First-principles data

1. Cd3TiRh4 [P4/mmm]: PBEsol (remark: without LO-TO splitting) highest-frequency Γ mode without LO–TO splitting 241 1/cm
2. CaAl₂Se₃S [Ccc2, no. 37]: TPSS (remark: doubtful: it includes the strain energy of another functional's geometry) excess enthalpy over a mechanical mixture of Cccm CaAl₂Se₄ and Cccm CaAl₂S₄ 7.857 meV/atom
3. CaCu₂Te₂ [P3̄m1, no. 164]: PBEsol (remark: without LO-TO splitting) highest-frequency Γ mode without LO–TO splitting 193 1/cm
4. ZrAgIn [F4̄3m, no. 216]: GAM bulk modulus B0 73 GPa
5. La2PtGe [Amm2]: r²SCAN density of states within about 0.2 eV of the Fermi energy 0.400 states/eV per atom, avg. Fermi velocity vF 3.843 10⁵ m/s, Drude plasma energy ħω_p averaged over directions 2.640 eV, product of resistivity and electron mean free path, averaged over directions 32.65 10⁻¹⁶ Ω m²
6. Cs2Na3LiBiAs [Pm]: r2SCAN+D3(BJ) lowest zone-centre optic mode frequency (negative when imaginary) 28.45 1/cm
7. CaAgTeI [R-3m]: rVV10 calculated smallest valence-to-conduction band gap at the same k-point 1.701 eV
8. ordered Si₀.₅Ge₀.₂₅Sn₀.₂₅ [Cm, no. 8], -1.5% uniaxial deformation along [010]: GFN1-xTB (tight binding) strain energy per atom 1.179 meV/atom, σ (uniaxial, tension positive) -1.120 GPa
9. ordered Sn₀.₅Ge₀.₅Se₀.₅Te₀.₅ [Pmn2₁, no. 31]: r2SCAN+rVV10 electron effective mass 0.24 m₀
10. Cu₃Ni₃Sn₂ [Fmmm, no. 69], (100)-plane biaxial strain: +3%, cell clamped out of plane: HISS+SOC (remark: doubtful: it relaxed to a cell whose proportions differ from the given one's by over 8%) calculated E_gap 0.00 eV
11. Zr₂MoRh [P4/mmm, no. 123], fixed Zr₂MoAg cell: vdW-DF3-opt1 density of states within about 0.2 eV of the Fermi energy 0.916 states/eV per atom, avg. Fermi velocity vF 3.089 10⁵ m/s
12. MgTe [F-43m], +1% uniaxial strain along [110]: r²SCAN (remark: without LO-TO splitting) highest-frequency Γ mode without LO–TO splitting 238 1/cm; vs measured: unstrained MgTe (phase not stated): zone-centre TO phonon = 235 cm⁻¹ (300 K, Raman spectroscopy)
13. BaAg₂Ge₃ [P6/mmm, no. 191]: PET-OMat-S (machine-learned potential) (remark: without LO-TO splitting) highest-frequency Γ mode without LO–TO splitting 173 1/cm
14. Hf₂Pb [I4/mmm, no. 139]: LDA volume 21.3 Å³/atom
15. B19 VPt [Pmma, no. 51], -0.8% uniaxial deformation along [010]: MACE-MPA-0 (machine-learned potential) volume 14.3 Å³/atom; vs measured: unstrained VPt (P4/mmm): volume = 14.08 Å³/atom (diffraction)
16. Mg2Zn3Se5 [I4/mmm]: LDA density of states within about 0.2 eV of the Fermi energy 0.233 states/eV per atom